With r2SCAN+rVV10, we obtain for TaRu3 (Pm-3m) a calculated band gap of 0.00 eV.

Calculations on In2PAs (P-4m2) (+1% biaxial strain in the (001) plane) with PET-OMAD-S (machine-learned potential) yield a V/N of 27.0 Å^3/atom.

With PET-OMat-S (machine-learned potential), we obtain for Pb3Si5C4 (P3m1) a V/N of 17.7 Å^3/atom.

With PET-OMat-S (machine-learned potential), we obtain for Hf3ZrTi2N6 (P-1) a V/N of 11.1 Å^3/atom.

Calculations on GaB3N2As2 (Pmm2) with PBE0@PBE yield a calculated Eg (direct) of 2.623 eV.

With SevenNet-l3i5 (machine-learned potential), we obtain for MnCo4Ni3 (P-4m2) a bulk modulus of 162 GPa.

Calculations on rutile-type iridium oxide with LDA yield a V/N of 10.3 Å^3/atom. When it is measured, the volume is 10.68 Å³/atom (diffraction).

Calculations on BaBeTe2 (P3m1) with PET-OMat-S+D3(BJ) (machine-learned potential) yield an E_f of -0.55 eV/atom.

With GGA-PBE, we obtain for ScZnTlC2 (P-4m2) a lattice constant a of 3.921 Å, a lattice parameter c of 5.561 Å, a density ρ of 6.579 g cm⁻³ and an average nearest-neighbor distance ⟨dNN⟩ of 2.298 Å.

With GGA-PBEsol, we obtain for cinnabar-type mercury telluride an E_f of -0.13 eV/atom. In the lab, HgTe (F-43m) shows a formation enthalpy of -33.89 kJ/mol.

With LDA, we obtain for LiMgBO3 (C2/c) an average electron effective mass of 0.54 m0.

Calculations on ordered Ge0.25Si0.75O2 (R3m) with SevenNet-0 (machine-learned potential) yield a V/N of 18.2 Å^3/atom.

With GGA-PBE, we obtain for ordered Zr0.25Ti0.75N (C2/m) (-0.75% uniaxial strain along [001]) an average DOS within approximately ±0.2 eV of the Fermi level of 0.422 states/eV per atom, an E_strain of 0.683 meV per atom and a σ (uniaxial, tension positive) of -2.738 GPa.

With AM05, we obtain for K2TlBiCl6 (Fm-3m) an average electron effective mass of 0.29 m0.

With MACE-MPA-0 (machine-learned potential), we obtain for V4CN3 (P3m1) (-2.25% uniaxial strain along [11-20]) (remark: doubtful: it relaxed to a cell whose proportions differ from the given one's by over 8%) an E_strain of 1.043 meV per atom and a σ (uniaxial, tension positive) of -1.462 GPa.

Calculations on ordered PdGe0.5Si0.5 (P4/mmm) with GGA-PBEsol yield a wavenumber of the lowest-lying optical phonon at the Brillouin zone centre (negative if imaginary) of 55.35 cm^-1.